First-principles data

| formula | space group | system | observed | method | remark | result |
|---|---|---|---|---|---|---|
| tetragonal Co$_{4}$AuSn$_{5}$ | P4/mmm, no. 123 | - | - | SevenNet-l3i5 (machine-learned potential) | without LO-TO splitting | ω$_{max}$(Γ) 169 cm-1 |
| anatase titanium(IV) oxide | I4$_{1}$/amd, no. 141 | - | hole mass = 0.8 m_e (anatase, 298 K) | mBEEF | - | hole eff. mass (directional harmonic avg.) 1.523 m0 |
| Li2ThN2 | P-3m1 | - | Li2ThN2 (P-3): volume = 13.11 Å³/atom (diffraction) | r²SCAN-L | - | volume per atom 12.9 Å³ per atom |
| Sc4NiZnAlGa | R3m | - | - | rev-vdW-DF2 | - | DOS near E$_{F}$ (about ±0.2 eV) 0.657 states/eV per atom |
| rhombohedral ZnBi$_{2}$Te | R3m, no. 160 | - | - | PET-OMAD-S+D3(BJ) (machine-learned potential) | - | enthalpy of formation -0.03 eV/atom |
| orthorhombic Hf$_{2}$Rh$_{3}$ | Immm, no. 71 | on the lattice of V2Rh3 | - | TASK | - | DOS near E$_{F}$ (about ±0.2 eV) 0.516 states/eV per atom |
| monoclinic Hf$_{5}$Zr$_{3}$N$_{8}$ | P2/m, no. 10 | -1.5% biaxial strain in the (001) plane | - | r2SCAN | - | DOS near E$_{F}$ (about ±0.4 eV) 0.274 states/eV per atom; strain energy per atom 8.530 meV atom⁻¹; average in-plane normal stress (+ tensile, − compressive) -7.685 GPa |
| MnGe2 | P4/mmm | spins alternating (110) planes | - | PBEsol | - | DOS near E$_{F}$ (about ±0.4 eV) 0.825 states/eV per atom; largest local spin magnetic moment μ$_{spin}$ 0.000 Bohr magnetons; energy relative to the FM-initialized state 23.05 meV per Mn atom |